Calculated properties

PET-MAD-S 1.6 (machine-learned potential) run on hexagonal cesium zinc antimonide CsZnSb (P-6m2, #187) finished: shear modulus (Hill average) = 18.63 GPa, Young's modulus (Hill average) = 44.88 GPa, elastic constant C11 = 69.08 GPa, elastic constant C12 = 17.41 GPa, elastic constant C13 = 6.68 GPa, elastic constant C33 = 39.65 GPa
PET-OMat-S+D3(BJ) (machine-learned potential) run on tetragonal ordered MgSe0.25Te0.75 (I-42m, #121), +1.6% biaxial strain parallel to (001), zero out-of-plane strain finished: energy relative to the unstrained cell = 3.917 meV/atom, mean in-plane stress, positive in tension = 1.225 GPa
DD-RSH-CAM run on orthorhombic Al2NP (Pmc2_1, #26), at p = 4 GPa finished: calculated band gap = 1.46 eV
DFT (PBEsol) run on cubic VWNbRu intermetallic (F-43m, #216) finished: density of states within about 0.2 eV of the Fermi level = 0.692 states/eV per atom, shear modulus (Hill average) = 117.9 GPa, Young's modulus (Hill average) = 307.5 GPa, elastic constant C11 = 464.6 GPa, elastic constant C12 = 159.9 GPa, elastic constant C44 = 99.21 GPa
SCAN+rVV10 run on monoclinic CoGe2I6 (C2/m, #12) finished: net moment = 0.33 μB/atom
hybrid DFT (HSE06) run on rock-salt SeY (Fm-3m, #225) finished: volume = 23.6 Å³/atom; vs expt.: volume = 23.19 Å³/atom (diffraction)
MACE-MPA-0 (machine-learned potential) run on cubic barium lutetium selenide BaLu2Se4 (Fd-3m, #227) finished: lowest optical phonon at the zone centre (negative if imaginary) = 36.25 cm⁻¹
hybrid DFT (HSE06) run on β-Ge2Mo, uniaxially strained by +0.8% along [001] finished: density of states within about 0.2 eV of the Fermi level = 0.081 states/eV per atom, energy relative to the unstrained cell = 1.108 meV/atom, uniaxial stress, positive in tension = 2.917 GPa
DFT (PBEsol) run on monoclinic BiLaO2Se (P2_1/m, #11), uniaxially strained by +3% along [001] finished: lowest optical phonon at the zone centre (negative if imaginary) = 59.56 cm⁻¹, mean electronic relative permittivity = 7.466, long-wavelength refractive index (mean over directions) = 2.732
DFT (r2SCAN) run on tetragonal zirconium zinc germanide Zr2ZnGe (P4/mmm, #123) finished: energy of formation = -0.40 eV/atom
hybrid DFT (HSE06) run on La2Ge2Se (R-3m), on the lattice of La2Ge2Te finished: calculated band gap = 0.00 eV
DFT (r2SCAN) run on tetragonal Nb5In intermetallic (P4/mmm, #123) finished: resistivity from phonons at 300 K (in the basal plane) = 24.05 μΩ cm, resistivity from phonons at 300 K (along c) = 49.06 μΩ cm, electron-phonon coupling constant λ = 0.599, electrons' mean free path at 300 K = 4.456 nm
HISS+SOC run on tetragonal Ta3In intermetallic (P4/mmm, #123) finished: bulk modulus = 180 GPa
mBEEF run on tetragonal ordered CdS0.75Se0.25 (I4/mmm, #139) finished: calculated band gap = 0.48 eV
hybrid DFT (HSE06) run on monoclinic lanthanum yttrium oxide La3YO6 (Cm, #8) finished: volume = 15.6 Å³/atom
DFT (r2SCAN) run on cubic Ti6MoSn intermetallic (Pm-3, #200) finished: density of states within about 0.2 eV of the Fermi level = 1.721 states/eV per atom
hybrid DFT (HSE06) run on tetragonal aluminum tin selenide AlSnSe2 (I4/mcm, #140) finished: calculated band gap = 0.00 eV
DFT (PBEsol) run on YAgOSe (R-3m) finished: hole mass (harmonic mean over directions) = 0.914 m_e, shear modulus (Hill average) = 41.49 GPa, Young's modulus (Hill average) = 109.3 GPa, elastic constant C11 = 142.1 GPa, elastic constant C12 = 78.19 GPa
DFT (r2SCAN) run on hexagonal HfPdGa intermetallic (P-6m2, #187) finished: lattice constant a = 4.410 Å, lattice constant c = 3.005 Å, density = 11.64 g/cm³, mean distance to the nearest neighbour = 2.683 Å
PET-OMat-S (machine-learned potential) run on orthorhombic CGe5Si2 (Pmm2, #25) finished: energy of formation = 0.25 eV/atom
DFT (PBEsol) run on LuVO4 (P2/c) finished: lowest optical phonon at the zone centre (negative if imaginary) = 89.10 cm⁻¹, mean electronic relative permittivity = 6.159, long-wavelength refractive index (mean over directions) = 2.482
rVV10 run on rhombohedral S5SeSn3 (R3, #146) finished: calculated band gap = 0.81 eV
DFT (PBEsol) run on tetragonal VSn3 intermetallic (I4/mmm, #139) finished: calculated band gap = 0.00 eV
PET-OMat-S (machine-learned potential) run on WCo (Pmma) finished: volume = 13.2 Å³/atom
HSEsol run on B2 NiMn (Pm-3m), +0.8% uniaxial strain along [110] finished: calculated band gap = 0.00 eV; vs expt.: unstrained NiMn (L1_0, P4/mmm): band gap = 0 eV (a metal, no gap)
r²SCAN+D3(BJ) run on SiGeTe2I2 (P-1) finished: density = 4.656 g/cm³, mean distance to the nearest neighbour = 2.464 Å, lattice constant a = 7.802 Å, lattice constant b = 7.919 Å, lattice constant c = 8.077 Å, mean distance from Si to its 4 nearest neighbours = 2.466 Å
LDA (VWN) run on ScAgSe2 (R3m) finished: calculated smallest direct gap = 1.233 eV
DFT (r2SCAN) run on hexagonal Pd5Ga intermetallic (P-62m, #189) (remark: doubtful) finished: density of states within about 0.2 eV of the Fermi level = 0.733 states/eV per atom
DFT (PBEsol) run on cubic Ti3Ru intermetallic (Fm-3m, #225) finished: volume = 15.0 Å³/atom
r²SCAN+rVV10 run on trigonal ordered ZrS0.5Se1.5 (P-3m1, #164) finished: mean electron mass = 0.50 m_e
vdW-DF3-opt2 run on rhombohedral Al5As2P2Sb (R3m, #160) finished: mean electron mass = 0.33 m_e
DFT (r2SCAN) run on orthorhombic ordered Ge0.75Si0.25O2 (Pmmm, #47) finished: lattice constant a = 2.827 Å, lattice constant b = 6.146 Å, lattice constant c = 6.183 Å, density = 5.781 g/cm³, mean distance to the nearest neighbour = 1.844 Å